{"compound": "Mg3Hf3Tl2", "space_group": "Amm2", "method": "MACE-MPA-0 (machine-learned potential)", "E_form [eV per atom]": 0.1}
{"compound": "AlO₆ScY₂", "space_group": "No. 146", "method": "SevenNet-l3i5 (machine-learned potential)", "E_form [eV per atom]": -3.3}
{"compound": "PbSb₂Si", "space_group": "No. 156", "method": "PBEsol", "E_form [eV per atom]": 0.3}
{"compound": "Al₂GaInN₃Sb", "space_group": "No. 1", "method": "PBEsol", "E_form [eV per atom]": -0.3}
{"compound": "GeSiC2", "space_group": "P-6m2", "system": "P-6m2 order with 50% unlike pairs", "method": "LDA", "remark": "doubtful: it includes the strain energy of another functional's geometry", "E_form [eV per atom]": 0.6}
{"compound": "ordered CdS₀.₅Se₀.₅", "space_group": "No. 123", "method": "LDA", "remark": "doubtful: it includes the strain energy of another functional's geometry", "E_form [eV per atom]": -0.5}
{"compound": "gadolinium orthoferrite (GdFeO₃)", "space_group": "No. 62", "method": "PBE+U", "E_form [eV per atom]": -2.8, "lab value": "formation enthalpy = -1360 kJ/mol, or -2.82 eV/atom (298.15 K, solid-state electrochemical cells and DSC)"}
{"compound": "In4Al2P5Sb", "space_group": "Cm", "method": "PET-MAD-S 1.6 (machine-learned potential)", "E_form [eV per atom]": -0.4}
{"compound": "ZnRhP2", "space_group": "R3m", "method": "PBEsol", "E_form [eV per atom]": -0.1}
{"compound": "CN₂Nb₂Ta", "space_group": "No. 71", "method": "PET-OMAD-S (machine-learned potential)", "E_form [eV per atom]": -1.0}
{"compound": "Er4Ni13B4", "space_group": "Cmmm", "method": "PBE", "E_form [eV per atom]": -0.4}
{"compound": "NbSi₄Ti", "space_group": "No. 22", "method": "PET-OMat-S (machine-learned potential)", "E_form [eV per atom]": -0.6}
{"compound": "Ge3S2Se", "space_group": "P-3m1", "method": "optB88-vdW", "E_form [eV per atom]": -0.4}
{"compound": "La₇Pd₃", "space_group": "No. 186", "method": "r2SCAN", "E_form [eV per atom]": -0.5}
{"compound": "IrCo3Si4", "space_group": "R3", "method": "LDA", "remark": "doubtful: it includes the strain energy of another functional's geometry", "E_form [eV per atom]": -0.7}
{"compound": "Ba₂CdLa₂O₆", "space_group": "No. 139", "method": "vdW-DF-C09", "remark": "doubtful: it includes the strain energy of another functional's geometry", "E_form [eV per atom]": -2.7}
{"compound": "O₂SeV₂", "space_group": "No. 109", "method": "PBEsol", "E_form [eV per atom]": -1.5}
{"compound": "BaO₆PbZr₂", "space_group": "No. 38", "method": "TPSS", "remark": "doubtful: it includes the strain energy of another functional's geometry", "E_form [eV per atom]": -3.0}
{"compound": "titania (TiO₂)", "space_group": "No. 137", "method": "WC", "E_form [eV per atom]": -3.2, "lab value": "TiO2 (TiO2 type): formation enthalpy = -945 kJ/mol, or -3.26 eV/atom"}
{"compound": "Fe₅Pt", "space_group": "No. 164", "method": "PBEsol", "E_form [eV per atom]": 0.1}
{"compound": "Zn4InAlO7", "space_group": "P63/mmc", "method": "PBE", "E_form [eV per atom]": -1.7}
{"compound": "CGa₂S", "space_group": "No. 156", "method": "PET-MAD-S 1.6 (machine-learned potential)", "E_form [eV per atom]": -0.2}
{"compound": "Ca₂In₂O₅", "space_group": "No. 46", "method": "r2SCAN", "E_form [eV per atom]": -2.4}
{"compound": "bismuth sodium titanate (NaBiTi₂O₆)", "space_group": "No. 123", "method": "r2SCAN", "remark": "doubtful: it includes the strain energy of another functional's geometry", "E_form [eV per atom]": -2.6}
{"compound": "NbSnTe₈Zr₂", "space_group": "No. 10", "method": "PBE", "E_form [eV per atom]": -0.5}
{"compound": "LiNiO6Br", "space_group": "P312", "method": "PBE", "remark": "doubtful", "E_form [eV per atom]": -0.4}
{"compound": "Ag₅Bi₂Cu", "space_group": "No. 25", "method": "MACE-MPA-0 (machine-learned potential)", "E_form [eV per atom]": 0.1}
{"compound": "ReS₄Te₄W₃", "space_group": "No. 6", "method": "PBE+D3(BJ)", "E_form [eV per atom]": -0.3}
{"compound": "S₂Se₂TaW", "space_group": "No. 187", "method": "r2SCAN", "remark": "doubtful: it includes the strain energy of another functional's geometry", "E_form [eV per atom]": -0.9}
{"compound": "NaNb2O5", "space_group": "Cmmm", "method": "PBEsol", "E_form [eV per atom]": -2.6}
{"compound": "ZnCrSi", "space_group": "C2", "method": "PBEsol", "E_form [eV per atom]": 0.0}
{"compound": "MoCl6", "space_group": "Im-3m", "method": "r2SCAN+rVV10", "E_form [eV per atom]": -0.9}